Simulation summary

Sc2Ti2GaGe in P4mm, 1 + 1 superlattice / GGA-PBEsol / reflectivity at 589 nm 53.11 % / index of refraction at 589 nm 2.917 / optical extinction coefficient at a wavelength of 589 nm 3.089 / index of refraction at 193 nm 1.760 / optical extinction coefficient at a wavelength of 193 nm 2.416
Ag-Au-Al compound AgAuAl$_2$ in Pm, no. 6, SL with (m, n) = (1, 1) / MACE-MPA-0 (machine-learned potential) / ΔE$_f$ -0.22 eV per atom
InBiV$_2$O$_8$ (indium bismuth vanadium oxide) in I-4, no. 82, SL with (m, n) = (1, 1) / GGA-PBEsol / ΔE$_f$ -1.97 eV per atom
In$_4$HgSeTeS in P2/m, no. 10, SL with (m, n) = (1, 1) / r²SCAN / density of states within about 0.4 eV of the Fermi energy 0.321 states/eV per atom
rock-salt ZrC in Fm-3m / PET-MAD-S 1.6 (machine-learned potential) / arithmetic mean of the Voigt and Reuss shear moduli 155.4 GPa / Young's modulus E in the Hill approximation 374.0 GPa / elastic tensor component C$_{11}$ 450.6 GPa / elastic tensor component C$_{12}$ 90.10 GPa / elastic tensor component C$_{44}$ 140.7 GPa / Poisson's ratio from the Hill-averaged bulk and shear moduli 0.203; vs measured: shear modulus 162 GPa, Young's modulus 400 GPa (ceramic, typical value), C11 472 GPa (single crystal, 298 K, carbon-deficient, ZrC0.89 to ZrC0.94), C12 98.7 GPa (rock salt, single crystal), C44 159 GPa (rock salt, single crystal), Poisson's ratio 0.196
Hf3Zr3MnInBi in P-6, 1 + 1 superlattice / PBEsol+DMFT / theoretical energy gap 0.00 eV
Zr3Sn in P63/mmc / r²SCAN / density of states within about 0.4 eV of the Fermi energy 0.877 states/eV per atom
V-Ru-Pt compound V$_2$RuPt in Pmmm, no. 47, SL with (m, n) = (2, 2) / r²SCAN / volume 13.8 A^3/atom
Ni2Sn3 in P-3m1 / r²SCAN / ΔE$_f$ 0.01 eV per atom
LuScMn$_2$Ru$_2$Si$_2$Ge$_2$ in C222, no. 21, SL with (m, n) = (1, 1) / GGA-PBEsol / magnetization M 0.54 Bohr magnetons per atom
Fe-Ga compound Fe$_2$Ga in P-3m1, no. 164 / TASK / magnetization M 1.69 Bohr magnetons per atom
Hf-Zr-Ru-Ir compound Hf$_3$Zr$_3$Ru$_4$Ir$_2$ in P4/mmm, no. 123, SL with (m, n) = (1, 1) / r²SCAN / ΔE$_f$ -0.83 eV per atom